| formula | symmetry | case | theory | remark | result | experiment |
|---|---|---|---|---|---|---|
| ClCs3I2 | P-3m1, no. 164 | - | r2SCANh | - | theoretical band-gap energy 5.01 eV | - |
| CHf2N2W2 | Imm2, no. 44 | - | MACE-MPA-0 (machine-learned potential) | - | volume 12.3 A^3/atom | - |
| AsCa4ClTe2 | I4/mmm, no. 139 | - | GLLB-SC | - | theoretical band-gap energy 3.28 eV | - |
| MnO4W | P-1, no. 2 | - | PBEsol | not the ground state; doubtful: it relaxed to a cell whose proportions differ from the given one's by over 8%; without LO-TO splitting | highest-frequency Γ mode without LO–TO splitting 794 cm-1 | MnO4W (wolframite, P2/c): highest zone-centre phonon 885 cm⁻¹ (298 K, highest Raman-active mode, Ag; infrared modes not listed, Raman spectroscopy) |
| PbCl2-type F2Sr | - | - | r2SCAN | - | mass per unit volume 4.725 g/cm^3; avg. NN distance rNN 2.467 Å; a 6.285 Å; unit-cell edge length b 3.780 Å; lattice parameter c 7.432 Å; average distance from the Sr site to its 7 nearest neighbors 2.504 Å | F2Sr (Fm-3m): density 4.24 g/cm³ (theoretical full density) |
| AgGaO2 | I-42d, no. 122 | -2.4% axial strain in the [110] direction | vdW-DF-cx | - | theoretical band-gap energy 0.00 eV | unstrained AgGaO2 (R-3m): optical gap 2.4 eV (powder, optical onset) |
| CdCl6RhTl | P312, no. 149 | - | evGW0@PBEsol | - | theoretical smallest direct gap 3.786 eV | - |
| Hf2NiSn3 | R-3m, no. 166 | - | PET-OMat-S (machine-learned potential) | - | bulk modulus B 99 GPa | - |